formula, symmetry, case, measured, method, remark, calculated bandgap [eV]
cubic Ca2PbZrO6, Fm-3m, -, -, PBE, -, 2.66
trigonal ordered Cd0.875Zn0.125Se, P3m1, -, -, HSE06@PBE, -, 1.46
orthorhombic Ag2CuSn, Pmm2, under biaxial strain of -0.8% in the (001) plane, -, PBEsol, -, 0.00
tetragonal SMoO6, P4/mmm, pressurized to 5 GPa, -, PBEsol, -, 0.00
monoclinic ordered MgSe0.4Te0.6, Cm, -, -, r2SCAN, -, 2.83
AgFeO2, Cmcm, +3% uniaxial strain along [100], "unstrained AgFeO2 (3-layer polytype, R-3m): optical gap 1.82 eV (powder, diffuse reflectance)", HSE03, -, 2.14
PbTiO2Se, P4/mmm, -, -, HSE06, "doubtful: the step to a band edge, which was taken from another method's bands, may not hold here", 0.50
InGaAlAs3, Cm, Cm order with 57% unlike pairs, -, LDA, -, 0.58
orthorhombic SnZr3O8, Amm2, cell parameters taken from CeZr3O8, -, PBE, -, 2.85
orthorhombic ordered Ge0.5Si0.5C, Pmm2, -, -, revPBE, -, 0.00
tetragonal ordered HfSn0.5Si0.5O4, I-4m2, under biaxial strain of +1.5% in the (100) plane, -, r2SCAN, -, 3.83
orthorhombic STO, Amm2, cell parameters taken from BaTiO3, "unstrained SrTiO3 (perovskite, Pm-3m): band gap 3.3 eV", PBEsol, -, 2.19
PbSnPSb, R3m, -, -, PBEsol0, -, 1.35
rhombohedral ordered CdSn0.5Ge0.5O3, R3, -, -, HSE06@PBE, -, 3.15
SnSi3C4, P-43m, -2.4% uniaxial strain along [111], -, PBE+D3, -, 1.77
ZrSiO4, F-43m, -, "ZrSiO4 (body-centred tetragonal, I41/amd): band gap 6.5 eV (approximate)", HSE06, -, 6.42